Calculated properties

At the TPSS level, ordered PbSe0.5Te0.5 (No. 166) shows a calculated bandgap of 0.69 eV. Experimentally, PbSe0.5Te0.5 (alloy, Fm-3m) has a band gap of 0.3 eV (300 K, optical gap). According to PBE+D3(BJ), Ga3Se2S (Cm) has a calculated bandgap of 1.02 eV. At the hybrid DFT (HSE06) level, ordered Zr0.5Ti0.5O2(100) surface (No. 119) (slab thickness = 5.8 Å) shows a calculated bandgap of 4.22 eV. In experiments on bulk Zr0.5Ti0.5O2 (alloy, Pbcn), the band gap is 3.65 eV (diffuse reflectance at room temperature). According to DFT (PBEsol), HfPdAl(110) surface (No. 216) (slab thickness = 8.7 Å) has a calculated bandgap of 0.00 eV. According to DFT (LDA), a sheet of HfZrS4 (C2/m) (1 layer) has a calculated bandgap of 0.99 eV. According to DFT (LDA), SnTaVS6 (No. 149) has a calculated bandgap of 0.00 eV. According to DFT (PBEsol), Sn2GeN4 (No. 11) has a calculated bandgap of 0.53 eV. At the DFT (PBE) level, L21 TiFe2Sn(110) surface (slab thickness = 4.2 Å) (remark: doubtful) shows a calculated bandgap of 0.00 eV. At the TPSS level, WAu3 (Fm-3m) shows a calculated bandgap of 0.00 eV. According to DFT (r2SCAN), SnPb5O8 (No. 94) has a calculated bandgap of 1.81 eV. At the DFT (PBE) level, the (001) facet of titania(B) (No. 12) (slab thickness = 18.8 Å) shows a calculated bandgap of 2.50 eV. Measurements on TiO2 (TiO2 (B), C2/m) find a band gap of 3.0 eV (n-type). At the DFT (LDA) level, rhombohedral cadmium metastannate(0001) surface (slab thickness = 14.8 Å) shows a calculated bandgap of 1.53 eV. In the lab, bulk CdSnO3 (ilmenite, R-3) shows a band gap of 3.07 eV.